Al2 Ga1 N3 (No. 44), under 10 GPa pressure | DFT-PBEsol | lowest optical phonon at the zone centre (negative if imaginary) 210.0 cm⁻¹ | mean electronic relative permittivity 4.893 | long-wavelength refractive index (mean over directions) 2.212 [experiment: Al2 Ga1 N3 (alloy, P63mc): refractive index 2.211 (film, along c, prism coupling at 632.8 nm)]
Ag1 Ga2 Sb1 Te2 (No. 119) | DFT (LDA) | lowest optical phonon at the zone centre (negative if imaginary) 34.96 cm⁻¹
In2 Ni2 Sb1 (No. 164) | hybrid DFT (HSE06) | lowest optical phonon at the zone centre (negative if imaginary) 83.68 cm⁻¹
NbS (P-6m2), +2% biaxial strain in the (10-10) plane, other dimensions held | rev-vdW-DF2 | lowest optical phonon at the zone centre (negative if imaginary) 326.7 cm⁻¹
CuHg2GaTeS3 (P1) | MACE-MPA-0 (machine-learned potential) | lowest optical phonon at the zone centre (negative if imaginary) 27.33 cm⁻¹
MgHg2ZnSe4 (R3m), on the lattice of MgHg2ZnS4 | PET-OMAD-S (machine-learned potential) | lowest optical phonon at the zone centre (negative if imaginary) -29.62 cm⁻¹
Al3 As2 Ga1 N2 (No. 8) | DFT-PBEsol | lowest optical phonon at the zone centre (negative if imaginary) 57.44 cm⁻¹
S1 Ti3 (No. 167) | hybrid DFT (HSE06) | lowest optical phonon at the zone centre (negative if imaginary) -38.78 cm⁻¹
alpha-TiCr2, +3% (001) biaxial strain | hybrid DFT (HSE06) | lowest optical phonon at the zone centre (negative if imaginary) 225.2 cm⁻¹
TiRu3 (P63/mmc) | HISS | lowest optical phonon at the zone centre (negative if imaginary) 46.98 cm⁻¹
VWS2Te2 (P3m1) | r2SCAN+rVV10 | lowest optical phonon at the zone centre (negative if imaginary) 22.73 cm⁻¹
Cd3 Se4 Zn1 (No. 38), shear strain of +3.6% between the [010] and [100] directions | hybrid DFT (HSE06) | lowest optical phonon at the zone centre (negative if imaginary) 37.13 cm⁻¹
Ga1 Sc1 Zr4 (No. 65) | DFT (r2SCAN) | lowest optical phonon at the zone centre (negative if imaginary) 74.60 cm⁻¹
β-CoGa, uniaxial strain ∥ [001]: +2%, transverse dimensions constant | hybrid DFT (HSE06) | lowest optical phonon at the zone centre (negative if imaginary) 229.1 cm⁻¹
As1 In3 Sb2 (No. 156) | PET-MAD-S 1.6 (machine-learned potential) | lowest optical phonon at the zone centre (negative if imaginary) 33.99 cm⁻¹
Al4PSb3 (R3m) | DFT-PBEsol | lowest optical phonon at the zone centre (negative if imaginary) 42.24 cm⁻¹